At the r2SCAN level, MoCrSi (space group Pnma) shows a formation energy of -0.22 eV atom⁻¹.
At the r2SCAN level, TaNbMoAu (space group P4/nmm) shows a total magnetic moment per atom of 0.00 μB per atom.
According to r2SCAN, La2YRhO6 (space group C2/c) has a calculated E_gap of 2.18 eV.
According to HSE06, BiNbO4 (space group C2221) has a calculated minimum direct band gap of 4.86 eV and a bandgap calculated with spin–orbit coupling (SOC) of 4.01 eV. When BiNbO4 (P-1) is measured, the band gap is 3.36 eV (powder, diffuse reflectance). When BiNbO4 (phase not stated) is measured, the band gap is 2.6 eV.
According to r2SCAN+rVV10, the In2BiSb(110) surface (space group Cmmm) has a γ_surf of 0.27 J m⁻².
According to HSE06, schafarzikite-type CoSb2O4 has a V/N of 15.6 A^3/atom.
According to PBEsol+DMFT at 600 K with a fixed double counting, CoRu3 (space group P-3m1) has a minimum of the magnetic-ion character at the VBM and at the CBM (DMFT, 0 if gapless or if the gap is set by a wide band) of 0.00 %.
According to r2SCAN+U, ordered CoIn0.5Al0.5O3 (space group P63/mcm) has a ρ_calc of 5.63 g/cc and an E_hull (compound itself excluded from the hull) of 182 meV/atom.
According to r2SCAN+rVV10, InSb (space group Pnnm) has a calculated E_gap of 0.13 eV. Measurements on InSb (cubic, F-43m) find a band gap of 0.18 eV (300 K).
At the r2SCAN level, Cr6Ru (space group R-3m) shows a total magnetic moment per atom of 0.00 μB per atom.
At the r2SCAN level, PbBi2MgO8 (space group P2) shows a V/N of 12.9 A^3/atom.
At the r2SCAN level, Nb3Zn (space group Pm-3n) shows a ρ_calc of 8.37 g/cc, an E_hull (compound itself excluded from the hull) of 73 meV/atom, an atomization energy per atom of 5.21 eV atom⁻¹ and a DOS(E_F) of 1.08 per eV per atom.
According to r2SCAN, CaAg2WS4 (space group P-1) has a V/N of 20.9 A^3/atom.
At the HSE06 level, Li5MgSbTe2 (space group P-3m1) shows a calculated E_gap of 2.01 eV.
At the HSE06 level, Mg12Bi7Sb (space group R-3) shows a calculated minimum direct band gap of 0.79 eV.
At the r2SCAN level, Fe2CoNi5Al4 (space group P-3m1) shows a calculated E_gap of 0.00 eV.